Calculated properties

Compound  Space group  System  Method  Remark  Computed band gap [eV]  lab value
NiPd2  I4/mmm  spins antiparallel between neighbouring (101) planes  DFT-HSE06  -  0.00  -
FeCs2BrF6  I4/mmm  under uniaxial strain of +2.4% in the [110] direction  HSE12  -  3.73  -
Li2SiSeO6  R3  on the lattice of Li2SiTeO6  mBEEF  -  3.04  -
Mg3Cd4S6Se  R3m  -  DFT-r2SCAN  -  2.04  -
PtPd2V3  P4/mmm  under uniaxial strain of +1.6% in the [110] direction  DFT-HSE06  -  0.00  -
Sc4SiSe2S  Cmmm  -  HISS+SOC  -  0.00  -
Zr3Cd2O8  C2/m  (010)-plane biaxial strain: +1.5%  DFT (LDA)  -  2.97  -
Cr3AlN2  P63/mmc  on the lattice of Ti3AlN2  MS0  -  0.00  -
Zn3N2  R-3c  -  DFT-HSE06  doubtful  1.04  Zn3N2 (cubic, Ia-3): band gap 1.23 eV (film)
Cr2MnSiSe6  R3  -  DFT-HSE06  -  0.76  -
BN  P-6m2  -  LDA (VWN)  -  4.17  optical gap 6.04 eV (deep-UV cryogenic micro-photoluminescence of the exciton)
GaCo2Ge  Fm-3m  using the Co2AlGe cell parameters  rSCAN  -  0.00  -
NiBaGe2  Cmcm  using the BaNiSn2 cell parameters  HISS  -  0.00  -
Ti2AgLi3Cs4Te8  C2  (001)-plane biaxial strain: +2%  DFT-HSE06  -  2.11  -
Sc2K2As2O  I4/mmm  -  DFT-HSE06  -  0.60  -
SnCdSi2O7  C2  -  GW (G₀W₀@HSE06)  -  5.79  -